Within PET-OMat-S (machine-learned potential), FeLuNO (P4/mmm) is found to have a volume of 12.2 Å³ per atom. Mg5Y (R32) was studied in GGA-PBEsol, where its volume equals 24.5 Å³ per atom. Within rev-vdW-DF2, ordered PtS1.5Se0.5 (P2_1/m) is found to have a volume of 19.1 Å³ per atom. Within r2SCANh, AuInO2 (R-3m) is found to have a volume of 14.6 Å³ per atom. KO2Y (P6_3/mmc) was studied in HSE, where its volume equals 16.0 Å³ per atom. Within SevenNet-0 (machine-learned potential), SrCaRuH6 (F-43m) is found to have a volume of 11.5 Å³ per atom. Within r²SCAN, NiPSc (Pnma) is found to have a volume of 13.9 Å³ per atom. Within r²SCAN, ordered Ba1.5Sr0.5ZrS2Te2 (Amm2) is found to have a volume of 31.4 Å³ per atom. Fe4Os3RuSn4Zr4 (P-43m) was studied in r2SCAN+rVV10, where its volume equals 15.8 Å³ per atom. Within PET-OMat-S (machine-learned potential), CoCu5Ni4 (C2/m) is found to have a volume of 11.2 Å³ per atom. Within GGA-PBEsol, Zr4Cu6AlGa (Fmm2) is found to have a volume of 15.2 Å³ per atom. C4CoRuSc2 (P-4m2) was studied in r²SCAN, where its volume equals 10.8 Å³ per atom. Within GGA-PBEsol, Ni2S4Sn (Fd-3m) is found to have a volume of 17.7 Å³ per atom. Within r2SCAN+D3(BJ), CaGe4In2Ir4 (I-42m) is found to have a volume of 18.7 Å³ per atom. Within r²SCAN, Mn5NbNi2Ta4 (C2/m) is found to have a volume of 13.5 Å³ per atom. Within SOGGA11, CsKSe (P4/nmm) (remark: doubtful: it relaxed to a cell whose proportions differ from the given one's by over 8%) is found to have a volume of 50.0 Å³ per atom. MgHf2In (P4/mmm) was studied in r²SCAN, where its volume equals 21.2 Å³ per atom. MoTaV (Imma) was studied in r2SCAN+SOC, where its volume equals 15.9 Å³ per atom. Hf2ZrPd4Si4 (Immm) was studied in GGA-PBEsol, where its volume equals 15.7 Å³ per atom. CrFe16Mo3Rh4 (P-43m) was studied in MACE-MPA-0 (machine-learned potential), where its volume equals 12.2 Å³ per atom. Within Stillinger-Weber (force field), Hg6SeSTe4 (Cm) is found to have a volume of 31.1 Å³ per atom. Within GGA-PBEsol, Ca2Pb4Te2Se3S (Pmmm) is found to have a volume of 29.0 Å³ per atom. Within GGA-PBEsol, TaNb2MoAs8 (Pm) is found to have a volume of 17.4 Å³ per atom. Within EAM (force field), L12 Ni3Fe (Pm-3m) is found to have a volume of 11.1 Å³ per atom. As measured, it has a volume of 11.14 Å³/atom (diffraction). HgMg2S2Se (Cm) was studied in PET-OMAD-S (machine-learned potential), where its volume equals 24.5 Å³ per atom. Co6Fe2Sc3Zr5 (C2) was studied in r²SCAN, where its volume equals 16.0 Å³ per atom. HfNbO8Ti2 (Cmmm) was studied in SevenNet-l3i5 (machine-learned potential), where its volume equals 11.6 Å³ per atom. Within PET-MAD-S 1.6 (machine-learned potential), HgPb3Se6Sn2 (C2/m) is found to have a volume of 27.9 Å³ per atom. Nb4Si3 (I4/mmm) was studied in GGA-PBEsol, where its volume equals 15.7 Å³ per atom. CNiS2Sb2 (Cm) was studied in HSE, where its volume equals 18.8 Å³ per atom. Within HISS, Co2Ge2Ru4Si (Amm2) is found to have a volume of 13.3 Å³ per atom. Within PET-OMat-S (machine-learned potential), ordered Cs0.25Rb0.75GdSe2 (R-3m) is found to have a volume of 32.5 Å³ per atom.